trigonal TaNb2N3 in P31m, trigonal by vdW-DF2 -> volume 14.0 Å³/atom
cubic MgHfPtZn in F-43m, cubic, +1.5% (001) biaxial strain by MACE-MPA-0 (machine-learned potential) -> volume 17.5 Å³/atom
NaCuHgSnSe4 in I-4, +2.4% biaxial strain in the (110) plane by DFT (r2SCAN) -> volume 28.2 Å³/atom
cubic AuCu4In in F-43m, cubic by hybrid DFT (HSE06) -> volume 14.5 Å³/atom
tetragonal LiSr2PO in P4/mmm, tetragonal by DFT-PBEsol -> volume 20.0 Å³/atom
orthorhombic ScBr2I in Cmcm, orthorhombic by DFT-PBEsol -> volume 31.9 Å³/atom
NaCl (common salt) by WC -> volume 22.1 Å³/atom; vs experiment: volume = 22.42 Å³/atom (295 K, diffraction)
orthorhombic Sn3HgS4 in Cmmm, orthorhombic by PET-OMat-S (machine-learned potential) -> volume 24.1 Å³/atom
HfTiGe4 in Amm2, -2.4% biaxial strain in the (001) plane by HISS+SOC -> volume 16.1 Å³/atom
TaAgGa2 in P4/mmm by MACE-MPA-0 (machine-learned potential) -> volume 16.5 Å³/atom
orthorhombic MgZn2O3 in Immm, orthorhombic by r²SCAN+rVV10 -> volume 9.5 Å³/atom
Ta3ZrW2 in P4/mmm, +1% uniaxial strain along [001] by DFT (r2SCAN) -> volume 18.1 Å³/atom
tetragonal ordered SrGa1.5Al2.5 in P-4m2, tetragonal by DFT-PBEsol -> volume 21.1 Å³/atom
NbS2IBr in P-1 by HSE06+D3 -> volume 26.9 Å³/atom
trigonal BaMg2N2 in P-3m1, trigonal by DFT (r2SCAN) -> volume 15.7 Å³/atom
bcc elemental tantalum by PET-OMAD-S (machine-learned potential) -> volume 17.7 Å³/atom; vs experiment: volume = 18.06 Å³/atom (diffraction)